Calculated properties

| Formula | Symmetry | experiment | Method | V/N [A^3/atom] |
|---|---|---|---|---|
| Cu6Mg3Zn4Al4Se16 | P1 | - | r2SCAN | 22.3 |
| Mg5Ge2Te2 | Cmce | - | r2SCAN | 22.2 |
| intermetallic Sc4CoIr | F-43m | - | r2SCAN | 18.7 |
| RaGe (radium germanide) | P212121 | - | r2SCAN | 35.9 |
| Sc4AsS3 | I4/mmm | - | r2SCAN+rVV10 | 18.2 |
| ZrO2 (zirconium oxide) | Pbcn | ZrO2 (P21/c): volume = 11.88 Å³/atom (diffraction) | r2SCAN | 12.4 |
| Mn3C2 | R-3c | - | r2SCAN | 9.5 |
| Sn3As2 | R-3m | - | r2SCAN+rVV10 | 25.2 |
| Fr2ZnO2 (francium zinc oxide) | I4/mmm | - | r2SCAN+rVV10 | 27.6 |
| Li2CuSiS4 | Pmn21 | - | r2SCAN | 19.1 |
| MoSeBr | F-43m | - | r2SCAN+rVV10 | 21.9 |
| Ca2P2O7 | C2/c | Ca2P2O7 (P41): volume = 12.27 Å³/atom (diffraction) | r2SCAN+rVV10 | 12.9 |
| Ti5GeC2N2 | P63/mmc | - | r2SCAN | 11.1 |
| Sr4Ga2HfWO12 | P4/m | - | r2SCAN | 12.4 |
| Sr2HfTiO6 | Pc | - | HSE06 | 12.8 |
| K3MoO5 | I4/mcm | - | r2SCAN+U | 18.0 |
| Na2ZnNiO4 | C2/c | - | r2SCAN | 10.0 |
| SmNiGa4 | Cmcm | - | r2SCAN | 17.2 |
| CrSi2-type Al2W | P6222 | - | HSE06 | 15.2 |
| RaHfO3 (radium hafnium oxide) | Pm-3m | - | r2SCAN | 15.0 |
| LiCo3Ga4 | Im-3m | - | r2SCAN+rVV10 | 11.8 |
| Sr2SbO6P | Cmc21 | - | r2SCAN | 16.0 |
| Ni2PtGa | P4/mmm | - | PBEsol | 12.3 |
| Ca2YN2 | R-3m | - | r2SCAN+rVV10 | 19.8 |
| Li3In7P8 (lithium indium phosphide) | I-4m2 | - | r2SCAN+rVV10 | 22.8 |
| Sn4Pt2Ir5Ta6Sb3 | C2 | - | r2SCAN | 20.8 |
| Ta35WN18 | P1 | - | r2SCAN | 13.2 |
| BPH | P3m1 | - | r2SCAN | 11.2 |
| LiAlO2 (lithium aluminum oxide) | I41/amd | LiAlO2 (P41212): volume = 10.52 Å³/atom (diffraction) | r2SCAN | 7.8 |
| HfIn | Cmcm | - | r2SCAN | 21.9 |
| Th2CN | R-3m | - | r2SCAN+rVV10 | 18.3 |
| SrNb2O6 (strontium niobium oxide) | Pbcn | SrNb2O6 (P21/c): volume = 13.18 Å³/atom (diffraction) | HSE06 | 13.4 |